Calculated properties

| compound | symmetry | system | method | remark | result | experiment |
|---|---|---|---|---|---|---|
| PdFe | Pm-3m | on the lattice of CoFe | EAM (force field) | without LO-TO splitting | highest zone-center phonon 313 cm-1 | - |
| BaAl4 | No. 139 | -4.5% isotropic strain within the (100) plane | PET-MAD-S 1.6 (machine-learned potential) | - | energy relative to the unstrained cell 38.85 meV/atom; mean in-plane stress, positive in tension -6.419 GPa | - |
| TaPbSe2 | P-6m2 | -3% uniaxial strain along [11-20] | SevenNet-l3i5 (machine-learned potential) | - | energy relative to the unstrained cell 4.754 meV/atom; uniaxial stress, positive in tension -2.772 GPa | - |
| PbSiGe2 | No. 156 | - | DFT (PBE) | - | density 5.790 g/cm³; mean distance to the nearest neighbour 2.532 Å; lattice constant a 4.232 Å; lattice constant c 14.07 Å; mean distance from the Pb site to its 4 nearest neighbours 2.690 Å | - |
| Ga2Al2AsSb3 | Pm | - | DFT (PBEsol) | - | lattice constant a 7.003 Å; lattice constant b 4.253 Å; lattice constant c 7.365 Å; density 4.796 g/cm³; mean distance to the nearest neighbour 2.567 Å; β of the conventional cell 90.03 ° | - |
| Ru2Pt | No. 194 | - | LDA (VWN) | - | density of states within about 0.2 eV of the Fermi level 1.142 states/eV per atom | - |
| Ta2VSi6 | No. 21 | +1.5% isotropic strain within the (001) plane | SevenNet-l3i5 (machine-learned potential) | - | volume 14 Å³/atom | - |
| RhCo2 | No. 12 | - | DFT (PBEsol) | - | magnetic moment 1.2 μB/atom | - |
| cubic SrTiO3 | Pm-3m | +2.4% biaxial strain in the (110) plane | RPBE | without LO-TO splitting | highest zone-center phonon 496 cm-1 | unstrained SrTiO3 (cubic perovskite, Pm-3m): highest zone-centre phonon = 546.1 cm⁻¹ (single crystal, 300 K, FTIR reflectivity) |
| alpha-TeO2 | - | +1.6% isotropic strain within the (001) plane | HSE06@PBE | - | theoretical band gap 3.7 eV | unstrained TeO2 (α, P41212): optical gap = 3.75 eV |
| PbCdS2 | No. 166 | fixed PbZnS2 cell | DFT (PBEsol) | - | bulk modulus 112 GPa | - |
| SnAl2 | No. 71 | under 2 GPa pressure | DFT (PBE) | - | volume 20 Å³/atom | - |
| Hf3Ti2Si3 | P63/mcm | - | PET-OMAD-S (machine-learned potential) | - | lowest optical phonon at the zone centre (negative if imaginary) 67.23 cm⁻¹ | - |
| Cd3SeTe2 | No. 119 | -2.4% axial strain in the [100] direction | HSE06@PBE | - | theoretical band gap 1.2 eV | - |
| InGaAlN3 | No. 8 | -1.5% isotropic strain within the (001) plane | DFT (PBEsol) | - | longest distance from Ga to its first shell of neighbours 1.980 Å; strain normal to the (001) plane 1.198 % | - |
| Sc2O2S | No. 194 | +1.5% uniaxial deformation along [1-100], cell otherwise fixed | DFT (PBEsol) | - | static dielectric constant 18 | - |
| B31 NiSi | - | +2.4% isotropic strain within the (001) plane | DFT (PBEsol) | - | density of states within about 0.2 eV of the Fermi level 0.235 states/eV per atom; energy relative to the unstrained cell 11.88 meV/atom; mean in-plane stress, positive in tension 6.634 GPa | - |
| GeSiN2O | No. 8 | -2.25% isotropic strain within the (100) plane | DFT-LDA | - | hole mass (harmonic mean over directions) 1.849 m_e | - |
| ordered Sn0.25Ge0.75Se | No. 6 | - | rev-vdW-DF2 | - | volume 25 Å³/atom | - |
| ordered InSe0.5S0.5 | - | freestanding sheet | HSE06@PBE | doubtful | electron affinity 4.2 eV | - |
| gray antimony (Sb) | - | -2.25% biaxial strain parallel to (10-10), zero out-of-plane strain | PET-OMat-S (machine-learned potential) | - | energy relative to the unstrained cell 8.327 meV/atom; mean in-plane stress, positive in tension -2.031 GPa | - |
| Ti2Nb2MoC5 | R-3m | - | DFT (PBE) | - | volume 11 Å³/atom | - |
| ordered SnS1.5Se0.5 | - | freestanding sheet | r2SCAN+rVV10 | doubtful | electron affinity 5.2 eV | - |
| LuPb2AsO6 | P4/mmm | - | MACE-MPA-0 (machine-learned potential) | - | formation energy -1.8 eV/atom | - |